Calculated properties

Compound; Symmetry; System; Functional; Remark; Calculated VBM–CBM gap [eV]; lab value
Al2AsSb; #113; m/n superlattice, m = 2, n = 2; sX-LDA; -; 1.3; -
PuIr3B2 (plutonium iridium boride); #191; -; HSE06; -; 0.0; -
intermetallic Rh6FeIr; #187; m/n superlattice, m = 1, n = 1; LDA (VWN); -; 0.0; -
RhSSb; #198; -; HSE06; -; 1.6; -
CdP2Si; #122; -; r²SCAN; -; 1.6; band gap 2.2 eV (chalcopyrite, 298 K)
intermetallic CrRuFeGa; #216; -; PBEsol+DMFT; -; 0.0; -
chalcopyrite As2MgSi; #122; -; rev-vdW-DF2; -; 1.2; band gap 1.83 eV
As2GaH2InRb2; #156; m/n superlattice, m = 1, n = 1; LDA; doubtful: the gap is so narrow that the bands may be crossed or inverted; 0.1; -
ZrSnO4 (zirconium tin oxide); #65; m/n superlattice, m = 1, n = 1; SCAN+rVV10; -; 2.8; -
intermetallic MgIr2Sn2; #59; -; HSE06; -; 0.0; -
intermetallic LaCuHgAu; #12; m/n superlattice, m = 2, n = 2; HSE06; -; 0.0; -
intermetallic NiPdAl; #125; m/n superlattice, m = 2, n = 2; HSE12s; -; 0.0; -
intermetallic V10PtRh; #47; m/n superlattice, m = 1, n = 1; LDA; -; 0.0; -
Rb2AlGaS4; Pm; 2 + 2 superlattice; r²SCAN; -; 3.6; -
GeInBiSe; P3m1; -; HSE06+D3; -; 0.6; -
TiWMoCo; Imm2; -; HSE06; -; 0.0; -
GeS2Se2Si; #1; m/n superlattice, m = 1, n = 1; vdW-DF-C09; -; 2.0; -
Ti3Mn3O (titanium manganese oxide); #157; m/n superlattice, m = 1, n = 1; r²SCAN; -; 0.0; -
intermetallic Fe3Co2Ir2Cu; #99; m/n superlattice, m = 1, n = 1; PBEsol; -; 0.0; -
As2Ba2CaCd2MgSb2; #8; -; HSE06; -; 0.8; -
intermetallic Ti3Zn; #221; -; PBEsol; -; 0.0; -
LaKF4; P4/mmm; -; HSE03; -; 8.8; -
Ag2Au2GeO4Sn; #5; m/n superlattice, m = 1, n = 1; HSE06; -; 1.7; -
Hf2HgN (hafnium mercury nitride); #194; -; r²SCAN; -; 0.0; -